DFT results

[PET-OMat-S (machine-learned potential)] Sc2In2BN5 (R3m, no. 160) (remark: without LO-TO splitting): maximum zone-center phonon frequency (no LO-TO splitting) = 646 1/cm
[PET-MAD-S 1.6 (machine-learned potential)] SrAg4P2 (R-3m) (remark: without LO-TO splitting): maximum zone-center phonon frequency (no LO-TO splitting) = 239 1/cm
[DFT-PBEsol] InGa4PAs4 (R3m, no. 160), +0.75% biaxial strain in the (0001) plane: E_strain = 1.193 meV atom⁻¹, mean biaxial stress (tension positive) = 1.084 GPa
[r2SCAN+SOC] HfTiIr2Cu2Ga2 (P-4m2, no. 115): density of states within about 0.2 eV of the Fermi energy = 0.641 states/eV per atom
[EAM (force field)] PdPt3Ag4 (C222): Voigt–Reuss–Hill shear modulus = 54.13 GPa, Young's modulus E in the Hill approximation = 148.2 GPa, max. Γ phonon freq. (computed cell) = 208.9 1/cm, ΔH_mix relative to PdAg (I41/amd) and PtAg (I41/amd) = 17.93 meV atom⁻¹, VRH Poisson's ratio = 0.369, polycrystalline P-wave velocity = 4.135 km s⁻¹
[DFT-r2SCAN] Ba3GeO (Pm-3m): atomic volume = 31.0 Å³/atom
[SevenNet-0 (machine-learned potential)] NaRhF6 (R-3, no. 148): formation energy per atom = -1.72 eV/atom
[vdW-DF-cx] Nb4C3N (P4/mmm): theoretical band gap = 0.00 eV
[DFT-r2SCAN] Bi2ScAlO6 (R3, no. 146): atomic volume = 12.4 Å³/atom
[WC] ordered Mg0.5Hg0.5S (R3m, no. 160), at 1 GPa: atomic volume = 23.7 Å³/atom
[rVV10] Hg3GeS4 (P1, no. 1) (remark: without LO-TO splitting): maximum zone-center phonon frequency (no LO-TO splitting) = 364 1/cm
[r2SCAN+D3(BJ)] WMo3Se4Te4 (P3m1), +2.25% shear strain between [1-100] and [11-20]: average nearest-neighbour interatomic distance = 2.616 Å, shortest Se–neighbor distance in the first coordination shell = 2.540 Å, longest center-to-vertex distance in the Se coordination polyhedron = 2.563 Å
[DFT-r2SCAN] HfTa2W3 (P-3m1, no. 164): density of states within about 0.2 eV of the Fermi energy = 0.957 states/eV per atom, direction-averaged Drude plasma frequency = 6.016 eV, Drude plasma frequency for light polarized in the basal plane = 6.219 eV, c-axis unscreened plasma energy = 5.589 eV, bulk resistivity × MFP, directional mean = 7.431 10⁻¹⁶ Ω m², ρλ figure of merit for basal-plane transport = 7.027 10⁻¹⁶ Ω m²
[DFT-PBEsol] InBiO2 (R-3m, no. 166): density of states within about 0.2 eV of the Fermi energy = 0.147 states/eV per atom
[MS2] Na2ScO6Cl (R-3): theoretical minimum direct energy gap = 1.698 eV
[DFT-r2SCAN] Pd2In3 (P-3m1), -2.4% uniaxial strain along [0001]: density = 9.322 g/cm^3, average nearest-neighbour interatomic distance = 2.716 Å, longest center-to-vertex distance in the In coordination polyhedron = 3.280 Å, average transverse strain = 0.933 %
[DD-r2SCANH] WAlO4 (C2/m, no. 12), +1% biaxial strain in the (001) plane: theoretical minimum direct energy gap = 2.895 eV
[DFT (LDA)] chalcopyrite AuInTe2: atomic volume = 31.4 Å³/atom
[MS2] ScAgSe2 (R3m): theoretical minimum direct energy gap = 1.801 eV
[DFT (LDA)] Sr2SnPbBr8 (C2/m, no. 12): atomic volume = 31.6 Å³/atom
[DFT-r2SCAN] CsRbMg2Sb2 (P4mm, no. 99): formation energy per atom = -0.73 eV/atom
[DFT-PBEsol] Cs2Mg2SbBi (P4mm, no. 99): incompressibility = 18 GPa
[DD-RSH-CAM] SnSiO4 (Cmmm), +3% biaxial strain in the (010) plane: theoretical minimum direct energy gap = 4.564 eV
[LAK] TaIr (P4/mmm, no. 123): atomic volume = 16.3 Å³/atom [experimental value: TaIr (Pmma): volume = 15.47 Å³/atom (diffraction)]